First-principles data

crystal & space group & case & functional & remark & result & expt. \\
\hline
Sn₃Se₂ & I4/mmm, No. 139 & - & r²SCAN+rVV10 & - & density 6.307 g/cm³; mean distance to the nearest neighbour 2.939 Å; lattice constant a 4.069 Å; lattice constant c 16.35 Å; mean distance from the Sn site to its first shell of neighbours 3.341 Å & - \\
HfNbN₂ & P-3m1, No. 164 & 2:2 superlattice & DFT-PBEsol & - & density of states within about 0.4 eV of the Fermi level 0.277 states/eV per atom; shear modulus (Hill average) 172.5 GPa; Young's modulus (Hill average) 435.8 GPa; Poisson's ratio (Hill average) 0.263; longitudinal speed of sound in a polycrystal 6.864 km/s; transverse speed of sound in a polycrystal 3.891 km/s & - \\
Cu2HgSnS2Te2 & Fmm2 & - & LAK & doubtful: it includes the strain energy of another functional's geometry & formation energy -0.24 eV/atom & - \\
RbCoSe₂ & I-4m2, No. 119 & - & DFT-r2SCAN & - & density of states within about 0.2 eV of the Fermi level 0.841 states/eV per atom & - \\
Ga₂PN & P4/mmm, No. 123 & - & DFT-r2SCAN & - & density of states within about 0.4 eV of the Fermi level 0.366 states/eV per atom; highest zone-centre vibration of the computed cell 407.5 cm⁻¹ & - \\
NaAuTe & F-43m, No. 216 & - & DFT-r2SCAN & - & volume 24.8 Å³/atom & NaAuTe (P63/mmc): volume 25.54 Å³/atom (diffraction) \\
N2O & Pnma & - & PET-OMAD-S+D3(BJ) (machine-learned potential) & - & volume 15.9 Å³/atom & - \\
Pt₃Cd & Pm-3m, No. 221 & cell parameters taken from Pt₃In & DFT-HSE06 & - & calculated band gap 0.00 eV & - \\
CaRu₂S₄O₂ & C2, No. 5 & - & DFT-PBEsol & - & lowest optical phonon at the zone centre (negative if imaginary) 33.18 cm⁻¹ & - \\
ZnAlAsS & R3m, No. 160 & under biaxial strain of -3.6% in the (0001) plane, other dimensions fixed & DFT-r2SCAN & - & energy relative to the unstrained cell 34.77 meV/atom; mean in-plane stress, positive in tension -7.730 GPa & - \\
Pb₂SnMgSe₄ & Pm, No. 6 & - & DFT-r2SCAN & - & mean electron effective mass 0.46 m_e & - \\
ZnPt₂In & Pmm2, No. 25 & biaxially strained by -0.5% in the (010) plane & DFT-PBEsol & - & volume 15.7 Å³/atom & - \\
Mg₃Co₄Si₄ & I-43m, No. 217 & - & DFT-r2SCAN & - & volume 14.5 Å³/atom & - \\
Pb2SnS3 & Immm & +1% biaxial strain in the (010) plane & DFT-HSE06 & - & lattice constant a 4.226 Å; lattice constant b 5.907 Å; lattice constant c 12.69 Å; density 6.601 g/cm³; mean distance to the nearest neighbour 2.950 Å; shortest distance from Pb to its first shell of neighbours 2.954 Å & - \\
CrTaAs₂ & P-3m1, No. 164 & - & DFT-HSE06 & - & formation energy -0.48 eV/atom & - \\
HfIn₂ & P4/mmm, No. 123 & - & DFT-HSE06 & - & lowest optical phonon at the zone centre (negative if imaginary) 64.90 cm⁻¹ & - \\
NiSn & P6₃/mmc, No. 194 & -0.75% [0001] uniaxial strain & DFT-r2SCAN & - & volume 17.0 Å³/atom & unstrained NiSn (P63/mmc): volume 18.18 Å³/atom (diffraction) \\
Mg2Sc2Cu & I4/mmm & -0.5% uniaxial strain along [100] & DFT-HSE06 & - & density of states within about 0.2 eV of the Fermi level 0.413 states/eV per atom & - \\
BaZrTe₃ & Cmmm, No. 65 & - & rev-vdW-DF2 & - & calculated band gap 0.00 eV & - \\
PbZn₃Se₂Te₂ & Cm, No. 8 & - & DFT (LDA) & - & volume 23.5 Å³/atom & - \\
SrLaN4 & C2 & - & r²SCAN+SOC & - & volume 15.0 Å³/atom & - \\
Cs₂AgAuTe₂ & P-6m2, No. 187 & ε = +1% along [0001], all other strain components zero & BEEF-vdW & - & lowest optical phonon at the zone centre (negative if imaginary) 27.19 cm⁻¹ & - \\
Ca₃NbVO₈ & Cm, No. 8 & - & DFT-HSE06 & - & formation energy -2.93 eV/atom & - \\
Lu2InS & R-3m & - & DFT-r2SCAN & - & formation energy -1.31 eV/atom & - \\